Calculated properties

WHfSi2 in P21/m was studied in HSE12s, where its calculated VBM–CBM gap equals 0.0 eV. ordered ZnS₀.₅Se₀.₅ in Pmm2, No. 25 was studied in r²SCAN, where its a equals 3.910 Å, its unit cell dimension b equals 3.910 Å, its lattice constant c equals 16.57 Å, its volumetric mass density equals 4.756 g/cc and its average distance from each atom to its closest neighbor equals 2.380 Å. Within r²SCAN, Mg3HgO4 in Imm2 is found to have a directionally averaged hole effective mass (harmonic mean) of 2.013 m_0. ordered Cd₁.₅Zn₀.₅CuO₃ in C2, No. 5 was studied in GGA-PBEsol, where its average DOS within approximately ±0.4 eV of the Fermi level equals 0.502 states/eV per atom, its near-E_F spin polarization equals -34.81 % and its largest local magnetic moment (spin contribution) equals 0.509 μ_B. Ca3NAs in P63/mmc was studied in r²SCAN, where its V/N equals 22 A^3/atom. Experiment gives Ca3NAs (Pnma) a volume of 21.45 Å³/atom (diffraction). GaHg₂AgTe₄ in I4̄2m, No. 121 (-1.2% (001) biaxial strain) was studied in BEEF-vdW, where its frequency of the lowest Γ-point optical mode (negative values denote imaginary frequencies) equals 15.95 cm^-1. TiPbO₃ in R3m, No. 160 was studied in HSE, where its calculated VBM–CBM gap equals 3.6 eV. Within DFT-LDA, MgSiPAs in I2₁2₁2₁, No. 24 is found to have a conduction-band effective mass of 0.32 m_0. ordered Mg₀.₂Hg₀.₈S₀.₈Se₀.₂ in R3m, No. 160 (-0.8% (0001) biaxial strain) was studied in r2SCAN+D3(BJ), where its ΔE vs. the undeformed cell equals 0.933 meV atom⁻¹ and its mean in-plane stress (negative in compression) equals -0.726 GPa. AlGa₄P₂N₂Sb in Imm2, No. 44 was studied in r2SCAN+SOC (remark: doubtful: it includes the strain energy of another functional's geometry), where its formation enthalpy equals -0.3 eV atom⁻¹. Within r²SCAN, ordered Cd₀.₂₅Zn₀.₇₅Te₀.₅Se₀.₅ in Pmm2, No. 25 is found to have a highest Γ-point phonon frequency of the simulation cell of 207.8 cm^-1 and an energy relative to the composition-weighted average of CdZn₃Se₄ and CdZn₃Te₄ in their Pmm2 forms of 19.47 meV atom⁻¹. BiN₂F₅ in Immm, No. 71 (+3.6% shear deformation between [010] and [100]) was studied in DFT-LDA (remark: doubtful: it relaxed to a cell whose proportions differ from the given one's by over 8%), where its frequency of the lowest Γ-point optical mode (negative values denote imaginary frequencies) equals -66.79 cm^-1. Within r²SCAN, ordered Si₀.₅Ge₀.₅ in Pmma, No. 51 (under 3 GPa) is found to have a distance from Ge to its farthest first-shell neighbor of 2.411 Å and a relative change in volume ΔV/V_0 of -3.235 %. Within GGA-PBEsol, ordered Cd₀.₇₅Hg₀.₂₅S₀.₂₅Se₀.₂₅Te₀.₅ in Cm, No. 8 is found to have a G_Hill of 14.02 GPa, an isotropic Young's modulus in the Voigt–Reuss–Hill (VRH) scheme of 38.26 GPa, a highest Γ-point phonon frequency of the simulation cell of 246.4 cm^-1, an energy relative to the composition-weighted average of Cd₄SSeTe₂ and Hg₄SSeTe₂ in their P4̄2m forms of 2.618 meV atom⁻¹, a Poisson's ratio ν_H in the Hill approximation of 0.364 and a polycrystalline longitudinal sound velocity of 3.252 km/s. CsAu2F3 in Immm was studied in HSE (remark: doubtful: it relaxed to a cell whose proportions differ from the given one's by over 8%), where its V/N equals 24 A^3/atom. GeSbS3 in R-3 (on the lattice of GeSbSe3) was studied in r2SCAN+D3(BJ), where its frequency of the lowest Γ-point optical mode (negative values denote imaginary frequencies) equals 48.02 cm^-1.